DFT results

We ran DFT (PBEsol) on hexagonal CaIrO₃ (space group P6₃22) and found that its volume per atom is 13 Å3/atom. As measured, CaIrO3 (Cmcm) has a volume of 11.34 Å³/atom (diffraction).
When monoclinic MnSnS₃ (space group P2₁/m) (spins alternating (010) planes) is calculated with HSEsol, the calculated minimum direct band gap is 0.200 eV and the largest local spin magnetic moment μ_spin is 4.264 Bohr magnetons.
When tetragonal Sb (space group P4/mmm) is calculated with DFT (PBEsol) (remark: doubtful), the RI at 589 nm is 0.422, the RI at 193 nm is 1.083 and the 193 nm extinction coefficient is 2.504. As measured, Sb (R-3m) has a refractive index of 3.04 (at 589 nm, bulk metal).
We ran r2SCAN meta-GGA on orthorhombic Li₂O (space group Pnma) (-3% biaxial strain in the (100) plane) and found that its electron effective mass is 0.86 m0.
When TaNb3Mo3Al (space group R3) is calculated with HSE12s, the N(E) within ~0.2 eV of E_F is 0.507 states/eV per atom.
We ran HSE06 hybrid DFT on triclinic CuFeBr₂I₂ (space group P1) (-1% biaxial strain in the (001) plane) and found that its maximum first-shell Cu–neighbour separation r_max is 2.609 Å and its relative change in the (001) interplanar spacing is 0.743 %.
We ran revTPSS on rhombohedral HfTiFe₃Sb₂ (space group R3m) and found that its volume per atom is 15 Å3/atom.
When kotulskite (PdTe) (space group P6₃/mmc) is calculated with DFT (PBEsol), the Debye temperature from elastic constants is 196.1 K. Experiment gives it a Debye temperature of 213 K (NiAs-type hexagonal, single crystal, calorimetric, low-temperature specific heat).